At the PBE+SOC level, rhombohedral ordered GeS₀.₅Se₀.₅ (R-3m) (at 2 GPa) shows a volume of 20.7 Å³ per atom.

Experiment gives WO3 (P21/c) a volume of 13.24 Å³/atom (diffraction). At the DFT (r2SCAN) level, cubic tungsten trioxide shows a volume of 13.7 Å³ per atom.

Experimentally, K2TaCl6 (Fm-3m) has a volume of 27.72 Å³/atom (293 K, diffraction). According to MACE-MPA-0 (machine-learned potential), K2TaCl6 (Fm-3m) has a volume of 29.1 Å³ per atom.

At the PET-MAD-S 1.6 (machine-learned potential) level, orthorhombic Li₃SnC₂ (Imm2) shows a volume of 17.0 Å³ per atom.

In the lab, unstrained FeB4 (Pnnm) shows a volume of 7.28 Å³/atom (diffraction). At the PET-OMAD-S (machine-learned potential) level, FeB4 (Pnnm) (-3% biaxial strain in the (010) plane) shows a volume of 6.7 Å³ per atom.

Measurements on TiN (Fm-3m) find a volume of 9.51 Å³/atom (diffraction). At the DFT-PBEsol level, TiN (F-43m) shows a volume of 11.8 Å³ per atom.

At the DFT-PBEsol level, YScInN3 (I4mm) shows a volume of 12.9 Å³ per atom.

At the r2SCAN+rVV10 level, monoclinic WPtS₂Se₂ (C2/m) (at 1 GPa) shows a volume of 20.1 Å³ per atom.

According to DFT-PBE, monoclinic Bi₄AsO₄Br (C2/m) (at 0.5 GPa) has a volume of 19.8 Å³ per atom.

At the PET-OMat-S (machine-learned potential) level, rhombohedral SrFe₂HfO₆ (R32) (remark: not the ground state) shows a volume of 11.8 Å³ per atom.

At the vdW-DF-C09 level, monoclinic WReS₃Te (P2₁/m) shows a volume of 19.0 Å³ per atom.

At the PET-OMAD-S (machine-learned potential) level, hexagonal strontium digallide (P6/mmm) (-0.8% uniaxial strain along [1-100]) shows a volume of 24.9 Å³ per atom.

Experiment gives ScN (Fm-3m) a volume of 11.46 Å³/atom (diffraction). At the DFT-PBEsol level, zinc-blende ScN (F-43m) shows a volume of 14.2 Å³ per atom.

At the DFT (LDA) level, rhombohedral ordered AlAs₀.₅Sb₀.₅ (R3m) (+0.75% biaxial strain in the (0001) plane) shows a volume of 25.8 Å³ per atom.

According to DFT (r2SCAN), orthorhombic Ta₂Mo₂Ge₃Si₅ (Amm2) has a volume of 14.6 Å³ per atom.

At the GFN1-xTB (tight binding) level, trigonal ordered Ge₀.₇₅Si₀.₂₅ (P3m1) (-1.2% uniaxial strain along [1-100]) shows a volume of 23.6 Å³ per atom.

According to MACE-MPA-0 (machine-learned potential), monoclinic W₂MoGeSi₅ (Cm) (+2% biaxial strain in the (100) plane) has a volume of 14.2 Å³ per atom.

According to DFT-PBE, tetragonal ordered W₀.₅Mo₀.₅S₃ (P4mm) has a volume of 32.9 Å³ per atom.

Experimentally, unstrained OsP2 (Pnnm) has a volume of 14.64 Å³/atom (diffraction). According to DFT-PBE, marcasite-type osmium diphosphide (Pnnm) (+0.8% uniaxial strain along [010]) has a volume of 15.0 Å³ per atom.

At the DFT-PBEsol level, orthorhombic PbAl₂S₄ (Cccm) shows a volume of 22.5 Å³ per atom.

According to DFT-PBE, NiCuAl (P3m1) (+3.6% biaxial strain in the (10-10) plane) has a volume of 13.0 Å³ per atom.

According to vdW-DF-C09, trigonal ordered Mg₀.₅Zn₀.₅O (P3m1) (-3% uniaxial strain along [0001]) has a volume of 11.8 Å³ per atom.

At the DFT-PBEsol level, cubic CdNi₂O₄ (Fd-3m) (+1.5% biaxial strain in the (110) plane) shows a volume of 10.9 Å³ per atom.

At the DFT-PBE level, tetragonal Y₄CrCo₂Ga₁₆ (P4/mmm) shows a volume of 17.9 Å³ per atom.